Computed values

At the PBE level, hexagonal HgPb₅S₆ (P6̄m2) (remark: doubtful: the gap is so narrow that the bands may be inverted) shows an effective mass of electrons of 0.31 m_0.
According to HSE06@PBE, trigonal Zn₃CdS₂Se₂ (P3m1) has a theoretical band-gap energy of 1.58 eV.
At the PBEsol level, tetragonal barium calcium tungstate (I4/m) shows a total (electronic + ionic) dielectric constant of 26.5.
At the LDA level, diamond (carbon) shows a length of lattice vector a of 3.533 Å, a ρ of 3.619 g/cm3 and an average nearest-neighbour interatomic distance of 1.530 Å. In the lab, C (Fd-3m) shows a = 3.56 Å (diamond, 298 K) and a density of 3.51 g/cm³ (cubic).
According to PET-OMat-S (machine-learned potential), orthorhombic NbTaHfN₃ (Imm2) has a ΔHf of -1.26 eV per atom.
At the PW91 level, wurtzite cadmium sulphide (P6₃mc) shows a theoretical direct band gap of 1.196 eV. In experiments on it, the band gap is 2.58 eV (at 1.3 K).
According to PBE, trigonal Zn₂CdMg₃O₆ (P3m1) (-1% uniaxial strain along [11-20]) has a cell volume per atom of 13.0 Å3/atom.
According to GW (G0W0 from PBE), hexagonal ordered In₀.₅Al₀.₅N (P6̄m2) has a theoretical direct band gap of 1.708 eV. As measured, In0.5Al0.5N (alloy, wurtzite, P63mc) has an optical gap of 2.56 eV (film, sputtered on sapphire, degenerate n-type 10^20-10^21 cm-3, Burstein-Moss shifted).
According to PBEsol, cubic perovskite rubidium cadmium fluoride has a ρ of 4.932 g/cm3, an average nearest-neighbour interatomic distance of 2.388 Å, a length of lattice vector a of 4.411 Å and an average of the 6 shortest interatomic distances from the Cd site of 2.205 Å. Experimentally, it has a density of 4.971 g/cm³ (perovskite (cubic), 298 K, X-ray) and a = 4.398 Å.
At the PBE+D4 level, trigonal ordered GaTe₀.₂₅Se₀.₇₅ (P3m1) (remark: doubtful: it includes the strain energy of another functional's geometry) shows a ΔHf of -0.46 eV per atom.
At the PET-OMat-S (machine-learned potential) level, Cs2AgAlBr6 (Fm-3m) shows a polycrystalline longitudinal elastic wave velocity vl of 2.579 km/s, a polycrystalline shear wave velocity of 1.143 km/s and a Debye temperature from elastic wave velocities of 120.2 K.
According to r2SCAN, rock salt barium selenide has a bulk elastic modulus of 38 GPa. In the lab, BaSe (Fm-3m) shows a bulk modulus of 43 GPa (high-pressure x-ray diffraction).
According to PBEsol, 4H-silicon carbide has an effective mass of electrons of 0.35 m_0. When it is measured, the electron mass is 0.36 m_e (4H, conductivity).
At the PBE+D2 level, hexagonal sodium chloride (P6₃/mmc) (started as wurtzite) shows a theoretical band-gap energy of 4.74 eV. Experimentally, NaCl (Fm-3m) has a band gap of 9.0 eV.
According to SCAN, Nb3N2O3 (Cmc21) has an average DOS within approximately ±0.4 eV of the Fermi level of 0.256 states/eV per atom.
According to PBEsol, rhombohedral LuRbAsI (R3m) (at 2 GPa) (remark: without LO-TO splitting) has a maximum zone-center phonon frequency (no LO-TO splitting) of 179 1/cm.
At the LDA level, trigonal SnSi₅ (P3m1) shows a lowest optical phonon frequency at Γ (imaginary shown as negative) of 69.70 1/cm.
At the SevenNet-l3i5 (machine-learned potential) level, monoclinic NiFeO₂ (C2/m) (+0.5% uniaxial strain along [010]) (remark: doubtful: it relaxed to a cell whose proportions differ from the given one's by over 8%) shows a strain-induced change in total energy of 0.138 meV per atom and a uniaxial stress (tension positive) of 0.740 GPa.
According to PET-OMat-S (machine-learned potential), monoclinic SnZrS₂Se₂ (C2) (-3% uniaxial strain along [010]) has a strain-induced change in total energy of 0.809 meV per atom and a uniaxial stress (tension positive) of -0.207 GPa.
According to rigid-ion Morse (force field), hexagonal silica (P6₂22) has a ΔE relative to I4̄m2 of -254.6 meV per atom.
At the r2SCAN+rVV10 level, rhombohedral Al₄IrPt₃ (R3) (-2% uniaxial strain along [0001]) shows an average DOS within approximately ±0.2 eV of the Fermi level of 0.408 states/eV per atom, a strain-induced change in total energy of 3.784 meV per atom and a uniaxial stress (tension positive) of -4.247 GPa.
According to PET-OMAD-S (machine-learned potential), CuAl3 (P4/mmm) has a ΔHf of -0.09 eV per atom.
According to PBE, gamma-MgH2 (Pbcn) (-2% biaxial strain in the (001) plane) has a length of lattice vector a of 4.406 Å, a lattice parameter b of 5.324 Å, a lattice constant c of 4.972 Å, a ρ of 1.499 g/cm3, an average nearest-neighbour interatomic distance of 1.894 Å and a d_min(Mg–first shell) of 1.894 Å. In experiments on MgH2 (Pbcn), a = 4.521, b = 5.438, c = 4.934 Å (295 K, powder diffraction, on the paper's own axes). In experiments on unstrained MgH2 (TiO2 type, P42/mnm), the density is 1.42 g/cm³.
According to revTPSS, tetragonal ordered W₀.₅Mo₀.₅O₃ (P4/mmm) (remark: doubtful: it includes the strain energy of another functional's geometry) has a ΔHf of -1.84 eV per atom.
According to PET-MAD-S 1.6+D3(BJ) (machine-learned potential), trigonal zinc germanium nitride (P3m1) has a ΔHf of -0.22 eV per atom.
According to PBE, trigonal La₂Au₂GeSn (P3m1) has a cell volume per atom of 25.4 Å3/atom.
At the MACE-MPA-0 (machine-learned potential) level, trigonal CdZn₂Mg₃Se₆ (P31m) (remark: without LO-TO splitting) shows a maximum zone-center phonon frequency (no LO-TO splitting) of 266 1/cm.
According to LDA, tetragonal NiCo₃Fe₄ (P4/mmm) has a theoretical band-gap energy of 0.00 eV.
According to PBEsol, KZnLaH6 (P3m1) (remark: doubtful) has a lattice constant c of 4.189 Å.
According to r2SCAN, rhombohedral Ni₁₂PdFe₂Mn (R3̄m) has a total magnetic moment per atom of 1.17 μB/atom.
At the PBEsol level, orthorhombic Ga₂Cd₃Pt₃ (Pmm2) shows a cell volume per atom of 16.8 Å3/atom.
At the LDA level, rhombohedral InZnScO₄ (R3m) shows a theoretical band-gap energy of 1.53 eV.